Calculated properties

When IrCuAl in P3m1, no. 156 (at a pressure of 9 GPa) is calculated with LAK, the mean atomic volume is 13.3 Å^3/atom.

We ran PBEsol on Ta5C6 in P63/mcm and found that its mean atomic volume is 11.7 Å^3/atom.

When zinc-blende AlAs in F-43m (+1.5% uniaxial strain along [111], other dimensions held) is calculated with PBEsol, the me* is 0.32 m_e. In experiments on unstrained AlAs (zinc blende, F-43m), the electron mass is 0.71 m_e (density-of-states).

We ran r2SCAN+D3(BJ)-ATM on ScGaGeSiO7 in P1, no. 1 (biaxially strained by -2% in the (001) plane) and found that its one-third of the trace of the high-frequency dielectric tensor is 3.461 and its n∞ (orientational average) is 1.860.

We ran PBE on TiSi3O8 in C222, no. 21 and found that its mean atomic volume is 9.5 Å^3/atom.

We ran PBE on GeS in R3m and found that its C33 is 35.21 GPa, its C44 is 36.44 GPa, its Poisson's ratio (Voigt–Reuss–Hill average) is 0.207, its vL (polycrystal) is 4.252 km s⁻¹, its vt (polycrystal) is 2.584 km s⁻¹ and its Debye characteristic temperature from elastic data is 308.9 K.

We ran rigid-ion Morse (force field) on CuAlSn2O6 in R3, no. 146 and found that its lowest optical-branch frequency at the BZ center (negative for an imaginary mode) is 81.84 cm⁻¹.

When a two-dimensional crystal of BiInTe3 is calculated with r2SCAN+D3(BJ) (remark: doubtful), the IP is 5.37 eV.

We ran LDA on ordered CdSe0.5Te0.5 in P3m1, no. 156 (biaxially strained by -1.5% in the (11-20) plane) and found that its ΔE vs. the undeformed cell is 3.108 meV per atom and its mean in-plane stress σ∥ (positive = tensile) is -0.988 GPa.

We ran PET-OMAD-S (machine-learned potential) on ordered Hf0.5Zr0.5C in R-3m, no. 166 (biaxially strained by -1% in the (0001) plane) and found that its ΔE vs. the undeformed cell is 3.223 meV per atom and its mean in-plane stress σ∥ (positive = tensile) is -4.274 GPa.

We ran PBE on PtPdIr2Si4 in Pm, no. 6 and found that its N(E) within ~0.2 eV of EF is 0.154 states/eV per atom.

When NaMgAs in P4/nmm, no. 129 (biaxially strained by -2.25% in the (001) plane) is calculated with PBEsol (remark: doubtful), the εs is 15.7.

When Ni2HgSn in P-6m2, no. 187 is calculated with PBEsol, the mean atomic volume is 16.8 Å^3/atom.

When TiGeSi in Fdd2 (+1% uniaxial strain along [010]) is calculated with PBEsol, the lattice parameter a is 4.863 angstrom, the b is 8.702 angstrom, the c lattice constant is 8.352 angstrom, the density ρ is 5.585 g/cc, the average nearest-neighbour interatomic distance is 2.584 angstrom and the minimum first-shell coordination distance d_min of Si is 2.582 angstrom.

When Sc2Ge2S5 in P-3m1, no. 164 is calculated with LDA, the formation energy from the elements is -1.27 eV/atom.

When wurtzite magnesium telluride in P6_3mc, no. 186 (initial space group Cmc21) is calculated with GW (G₀W₀@PBE), the theoretical bandgap energy is 3.53 eV. As measured, MgTe (P63mc) has a band gap of 3.49 eV (β, wurtzite, direct).

When HfPtS4 in P2/m, no. 10 (uniaxial strain ∥ [001]: -4.5%) is calculated with PBE+D3(BJ), the directionally averaged hole effective mass (harmonic mean) is 0.529 m_e, the ΔE vs. the undeformed cell is 12.59 meV per atom and the uniaxial normal stress (compression negative) is -4.440 GPa.

We ran LDA on ordered Al0.5In0.5Sb in P-4m2, no. 115 (+1.5% strain along [001], no Poisson relaxation) and found that its theoretical minimum direct energy gap is 0.430 eV.

We ran PBEsol on Al2CS in R3m, no. 160 (uniaxial strain ∥ [1-100]: -0.5%) and found that its mean atomic volume is 15.3 Å^3/atom.

When rock salt scandium phosphide is calculated with PET-OMAD-S (machine-learned potential), the arithmetic mean of the Voigt and Reuss shear moduli is 60.15 GPa, the E_Hill is 150.1 GPa, the C11 is 239.3 GPa, the C12 is 28.78 GPa, the C44 is 40.60 GPa and the Poisson's ratio (Voigt–Reuss–Hill average) is 0.247.

We ran HSE06@PBE on Zn2InAlO5 in P63/mmc (-1% biaxial strain in the (0001) plane) and found that its theoretical minimum direct energy gap is 3.460 eV.

We ran r²SCAN on V3Mo in Fm-3m, no. 225 and found that its N(E) within ~0.2 eV of EF is 1.405 states/eV per atom and its average band velocity magnitude at EF is 4.259 10⁵ m/s.

We ran PET-MAD-S 1.6 (machine-learned potential) on Ta3Al5 in Pmmm, no. 47 and found that its arithmetic mean of the Voigt and Reuss shear moduli is 87.60 GPa, its E_Hill is 216.6 GPa, its Poisson's ratio (Voigt–Reuss–Hill average) is 0.236, its vL (polycrystal) is 5.376 km s⁻¹, its vt (polycrystal) is 3.159 km s⁻¹ and its Debye characteristic temperature from elastic data is 413.5 K.

We ran rev-vdW-DF2 on h-boron nitride (uniaxial strain ∥ [1-100]: -1%) and found that its mean atomic volume is 8.9 Å^3/atom. In the lab, unstrained BN (P63/mmc) shows a volume of 9.04 Å³/atom (diffraction).

When TiTa2N3 in I4/mmm, no. 139 is calculated with PBEsol (remark: without LO-TO splitting), the highest-frequency Γ mode without LO–TO splitting is 647 cm⁻¹.

We ran PBE+D3(BJ) on zinc germanium nitride (ZnGeN2) in P-6m2, no. 187 (remark: doubtful) and found that its N(E) within ~0.2 eV of EF is 0.339 states/eV per atom.

When a sheet of NbWS4 (+0.8% biaxial strain in its plane) is calculated with MACE-MPA-0 (machine-learned potential) (remark: without LO-TO splitting), the highest-frequency Γ mode without LO–TO splitting is 378 cm⁻¹.

We ran HSE06@PBE on CdZnGe2O6 in R3, no. 146 (lattice fixed to that of CdZnSn2O6) and found that its theoretical bandgap energy is 2.39 eV.

We ran LDA on ZnSn3O4 in P4mm, no. 99 and found that its directionally averaged hole effective mass (harmonic mean) is 0.937 m_e.

When MgIn2GeO6 in P-6m2, no. 187 (at a pressure of 4 GPa) is calculated with HSE06@PBE, the theoretical bandgap energy is 1.60 eV.

When HfTiSi2O8 in I-4m2, no. 119 (biaxially strained by -1.2% in the (001) plane) is calculated with PBE, the directionally averaged hole effective mass (harmonic mean) is 1.978 m_e and the mean in-plane stress σ∥ (positive = tensile) is -4.547 GPa.

We ran MS2 on MgAl in P4/mmm and found that its N(E) within ~0.4 eV of EF is 0.395 states/eV per atom.